DFT results

BaFeSi4O10 (P4/ncc) by RPBE, Reuss's bound, as under hydrostatic pressure → bulk modulus 70 GPa; vs lab value: bulk modulus 62 GPa (gillespite I (tetragonal), single crystal, isothermal, static compression)
gaspéite (nickelous carbonate) by vdW-DF2 → lattice constant a 4.715 Å, lattice constant c 15.123 Å; vs lab value: a = 4.598, c = 14.723 Å (calcite type, 299 K, X-ray diffraction)
orthorhombic lanthanum iron oxide, structure optimized with r2SCAN+U by G0W0 from r2SCAN → theoretical least direct gap 2.86 eV
RbSb (#19) by optB88-vdW → volume 42.3 Å³ per atom; vs lab value: volume 42.17 Å³/atom (diffraction)
Pb2Nb2O15Se4 (#15) by rev-vdW-DF2 → volume 15.7 Å³ per atom; vs lab value: volume 15.45 Å³/atom (293 K, diffraction)
hcp Ru (P63/mmc) by r2SCAN+D4 → isotropic shear modulus 213 GPa, isotropic Young's modulus 530 GPa, isotropic Poisson's ratio 0.245, elastic constant C11 622 GPa, elastic constant C12 204 GPa, elastic constant C13 191 GPa; vs lab value: shear modulus 170 GPa (hcp, 298 K, annealed), Young's modulus 430 GPa, Poisson's ratio 0.25 (hcp), C11 563 GPa (hexagonal, single crystal, 298 K), C12 187.2 GPa, C13 167.3 GPa
MoNa3O4Cl (#129), with r2SCAN cell and atomic positions by r2SCANh → theoretical band gap 5.66 eV
SnIrZr (#190) by SCAN → volume 18.9 Å³ per atom; vs lab value: SnIrZr (P-62m): volume 18.88 Å³/atom (diffraction)